We ran r2SCAN+rVV10 on NdSn4Sb5 (R-3m) and found that its energy of formation is -0.2 eV/atom.
When AgCsK2O2 (I4/mmm, #139) is calculated with HSE06 hybrid DFT, the volume is 24 Å³/atom.
When Sc3Pt2Sn3 (P63/mcm) is calculated with r2SCAN meta-GGA, the calculated band gap is 0.0 eV.
We ran DFT (PBE) on Al9Co2Eu (P6/mmm, #191) and found that its energy of formation is -0.4 eV/atom.
When Hf2Rh (I4/mcm, #140) is calculated with r2SCAN meta-GGA, the density is 13.09 g/cm³, the energy above competing phases is 47 meV/atom, the cohesive energy is 6.65 eV/atom and the states at Fermi level is 1.12 per eV per atom.
When CeCoIn5 (P4/mmm, #123) is calculated with r2SCAN meta-GGA, the volume is 23 Å³/atom. In the lab, it shows a volume of 22.80 Å³/atom (diffraction).
We ran r2SCAN meta-GGA on CoMnSi4 (P4/mmm, #123) and found that its volume is 13 Å³/atom.
When La3Pd4Zn4 (Immm) is calculated with r2SCAN meta-GGA, the volume is 20 Å³/atom.
We ran r2SCAN meta-GGA on AsClNbO5Rb (P4/nmm, #129) and found that its energy of formation is -2.1 eV/atom.
We ran r2SCAN+rVV10 on Cl6Cs2Po (Fm-3m, #225) and found that its net moment is 0.0 μB/atom.
When InSeBr (indium selenide bromide) (R3m, #160) is calculated with DFT (PBE), the calculated least direct gap is 1.74 eV.
We ran r2SCAN+U on MnZr2Cl6 (P-3m1) and found that its volume is 24 Å³/atom.